DFT results

Task: estimate the Tersoff (force field) result for Ge₃Si₇ in Cm (uniaxial [010] strain of -1.6%).
Answer: average volume per atom 20.6 A^3/atom

Task: estimate the rev-vdW-DF2 result for intermetallic Ti₃Nb in Pm-3m.
Answer: N(E) within ~0.2 eV of EF 1.580 states/eV per atom and average vF 3.477 10⁵ m/s

Task: estimate the BLYP result for β-ThAs₂.
Answer: N(E) within ~0.2 eV of EF 0.367 states/eV per atom

Q: What does LDA give for the zirconium tin sulfide ZrSnS₄ in P-3m1?
A: The calculated direct gap Eg,dir is 1.379 eV.

Q: What does PET-OMAD-S (machine-learned potential) give for Hf5NbN6 in P-3m1 (+0.5% biaxial strain in the (0001) plane)?
A: The energy difference ΔE with respect to the unstrained lattice is 0.743 meV/atom and the ⟨σ∥⟩ (tension positive) is 2.109 GPa.

Task: estimate the optB88-vdW result for TaAsCl in R3m (at 1 gigapascals).
Answer: N(E) within ~0.2 eV of EF 0.453 states/eV per atom

Task: estimate the PET-OMat-S (machine-learned potential) result for InN in F-43m (at 3 GPa).
Answer: average volume per atom 15.7 A^3/atom
In experiments on InN (P63mc) at ambient pressure, the volume is 15.39 Å³/atom (diffraction).

Task: estimate the r2SCAN result for Hf2TiGeO8 in P2 (+1.5% uniaxial strain along [001]).
Answer: calculated direct gap Eg,dir 3.536 eV

Q: What does PET-MAD-S 1.6 (machine-learned potential) give for Mg₄H₇F in Amm2 (uniaxial [010] strain of -1.5%)?
A: The average volume per atom is 10.0 A^3/atom.

Q: What does PBEsol give for intermetallic FeCo₂Pd in P4/mmm?
A: The magnetization M is 1.61 Bohr magnetons per atom.

Q: What does HSE06 give for a sheet of CdZn3O4?
A: The calculated direct gap Eg,dir is 3.619 eV.

Task: estimate the PBE result for LaIr₃GeSi in P6₃/mmc.
Answer: average volume per atom 17.6 A^3/atom

Q: What does PBEsol give for zinc-blende AlN (using the GaN cell parameters)?
A: The average nearest-neighbour interatomic distance is 1.948 angstrom and the mean distance between the aluminum site and the 4 closest atoms is 1.948 angstrom.

Q: What does PBE give for Mn₂SeTe in P3m1 (remark: not the ground state)?
A: The ρ is 4.509 g/cc, the average nearest-neighbour interatomic distance is 2.612 angstrom, the lattice parameter a is 4.351 angstrom, the c-axis lattice parameter is 7.107 angstrom and the mean distance between the manganese site and the 4 closest atoms is 2.669 angstrom.

Q: What does r2SCAN+D3(BJ) give for 1T'-TaTe2 in C2/m (-1.5% biaxial strain in the (001) plane)?
A: The lattice parameter a is 14.58 angstrom, the length of lattice vector b is 3.607 angstrom, the c-axis lattice parameter is 9.493 angstrom, the ρ is 9.320 g/cc, the average nearest-neighbour interatomic distance is 2.729 angstrom and the shortest bond length from Ta to its first coordination sphere is 2.661 angstrom.
In the lab, TaTe2 (C2/m) shows a = 14.76, b = 3.63, c = 9.32 Å (X-ray diffraction at room temperature, on the paper's own axes). In the lab, unstrained TaTe2 (C2/m) shows a density of 9.4 g/cm³.

Q: What does RPBE give for Hg4ZnTe5 in R3m (remark: doubtful: it includes the strain energy of another functional's geometry)?
A: The ΔEf is -0.09 eV atom⁻¹.

Q: What does HSE06@PBE give for Ga₄PAs₃ in P3m1 (at 6 gigapascals)?
A: The calculated energy band gap is 1.55 eV.
Measurements on Ga4PAs3 (alloy, F-43m) find a band gap of 1.72 eV (film, photoluminescence).

Task: estimate the PET-MAD-S 1.6 (machine-learned potential) result for CuSbS₂O₈ in Pm.
Answer: average volume per atom 12.9 A^3/atom

Task: estimate the r2SCAN result for SiCO₄ in P2.
Answer: calculated direct gap Eg,dir 7.331 eV

Task: estimate the LAK result for the titanium nickel silicide TiNiSi₄ in Amm2 (at 7.5 gigapascals) (remark: doubtful: the average over energy may be far from the value at the Fermi level itself, and can even change the other way).
Answer: N(E) within ~0.2 eV of EF 0.502 states/eV per atom

Q: What does SCAN give for α-GeSe in Pnma (remark: doubtful: it includes the strain energy of another functional's geometry)?
A: The total energy with respect to the NaCl-type structure is -7.22 meV/atom.

Task: estimate the PBEsol result for quartz-type AlAsO₄.
Answer: ΔEf -2.03 eV atom⁻¹
Experiment gives it a formation enthalpy of -1431.1 kJ/mol (298.15 K).

Task: estimate the LDA result for GaAlN2 in P3m1 (-2.4% biaxial strain in the (0001) plane).
Answer: calculated direct gap Eg,dir 3.254 eV

Q: What does PBE give for the lanthanum yttrium oxide LaYO₃ in P3m1 (biaxially strained by +1.5% in the (10-10) plane)?
A: The calculated direct gap Eg,dir is 4.415 eV.

Task: estimate the PBE result for the ruthenium niobium nitride RuNbN₂ in P4/mmm (at 9 gigapascals).
Answer: average volume per atom 10.1 A^3/atom

Task: estimate the PBE result for MoPdGe in P4/nmm.
Answer: c-axis resistivity–mean free path product 18.71 10⁻¹⁶ Ω m²

Q: What does SevenNet-l3i5 (machine-learned potential) give for Ca2In3As3 in P4mm (-1% uniaxial strain along [110])?
A: The energy difference ΔE with respect to the unstrained lattice is 0.118 meV/atom and the stress along the uniaxial loading direction (positive for tension) is -0.154 GPa.

Task: estimate the PBE result for the potassium copper arsenide K₂CuAs in Cmcm (biaxially strained by -0.75% in the (001) plane).
Answer: lowest q = 0 optical phonon frequency ν_opt (minus sign if imaginary) 61.58 cm-1

Q: What does PBE give for the chromium iron oxide CrFe₃O₆ in R3?
A: The directionally averaged hole effective mass (harmonic mean) is 2.254 m_e and the maximum spin magnetic moment on a single atom is 3.660 Bohr magnetons.

Task: estimate the PBEsol result for trirutile Fe₂TeO₆ (without spin polarization).
Answer: lattice parameter a 4.410 angstrom, c-axis lattice parameter 8.932 angstrom, ρ 6.410 g/cc and average nearest-neighbour interatomic distance 1.890 angstrom
As measured, Fe2TeO6 (P42/mnm) has a = 4.606, c = 9.092 Å (diffraction).

Task: estimate the r2SCAN result for TiReSi in P-62m (+3% uniaxial strain along [0001], other dimensions held).
Answer: lowest q = 0 optical phonon frequency ν_opt (minus sign if imaginary) 142.6 cm-1

Q: What does PBEsol give for the hafnium niobium titanium oxide HfNb₂TiO₈ in Pm (at 8 gigapascals)?
A: The average volume per atom is 11.2 A^3/atom.